Calculated properties

## MgMn2V2O8 in #38
hybrid DFT (HSE06) results
theoretical minimum vertical gap between the valence and conduction bands: 3.49 eV

## LuCrPoO6 in P-31c
hybrid DFT (HSE06) results
theoretical minimum vertical gap between the valence and conduction bands: 1.96 eV
theoretical Eg (with SOC): 1.82 eV

## Mg2CdZnO4 in I-42m
GW (G0W0 from r²SCAN) results
theoretical minimum vertical gap between the valence and conduction bands: 3.64 eV
renormalisation factor Z at the valence-band maximum: 0.76
Z factor at the conduction band edge: 0.82
theoretical Eg (with SOC): 3.63 eV
theoretical SOC-corrected minimum direct gap: 3.63 eV

## V3(PO4)2 in #14
hybrid DFT (HSE06) results
theoretical minimum vertical gap between the valence and conduction bands: 3.85 eV

## RbSiS3 in #2
hybrid DFT (HSE06) results
theoretical minimum vertical gap between the valence and conduction bands: 3.59 eV
theoretical Eg (with SOC): 3.27 eV

## TiMnRhGe in #216
hybrid DFT (HSE06) results
theoretical minimum vertical gap between the valence and conduction bands: 1.52 eV
theoretical Eg (with SOC): 1.02 eV

## C15H15BF4N2 in P21
hybrid DFT (HSE06) results
theoretical minimum vertical gap between the valence and conduction bands: 3.88 eV
theoretical Eg (with SOC): 3.70 eV

## Ca3CdSe4 in #123
hybrid DFT (HSE06) results
theoretical minimum vertical gap between the valence and conduction bands: 2.09 eV
theoretical Eg (with SOC): 1.85 eV

## La2ZnPdO6 in #14
DFT (r2SCAN) results
theoretical minimum vertical gap between the valence and conduction bands: 1.72 eV

## Ca8Bi5At in #82
r²SCAN+rVV10 results
theoretical minimum vertical gap between the valence and conduction bands: 1.15 eV
theoretical Eg (with SOC): 0.68 eV
theoretical SOC-corrected minimum direct gap: 0.68 eV

## LiAgIn2S4 in I-4
hybrid DFT (HSE06) results
theoretical minimum vertical gap between the valence and conduction bands: 2.37 eV
theoretical Eg (with SOC): 2.35 eV

## FrCaBiCl6 in #149
hybrid DFT (HSE06) results
theoretical minimum vertical gap between the valence and conduction bands: 5.14 eV
theoretical Eg (with SOC): 3.88 eV
theoretical SOC-corrected minimum direct gap: 3.92 eV

## MnRhO4 in #14
hybrid DFT (HSE06) results
theoretical minimum vertical gap between the valence and conduction bands: 0.98 eV

## RbAgTe in #194
hybrid DFT (HSE06) results
theoretical minimum vertical gap between the valence and conduction bands: 1.39 eV
theoretical Eg (with SOC): 1.19 eV
theoretical SOC-corrected minimum direct gap: 1.19 eV

## Cs2LiMo3F12 in #166
hybrid DFT (HSE06) results
theoretical minimum vertical gap between the valence and conduction bands: 3.96 eV

## TiOBr in #59
r²SCAN+U+rVV10 results
theoretical minimum vertical gap between the valence and conduction bands: 1.41 eV
experiment: band gap = 2.0 eV (single crystal, transmittance edge)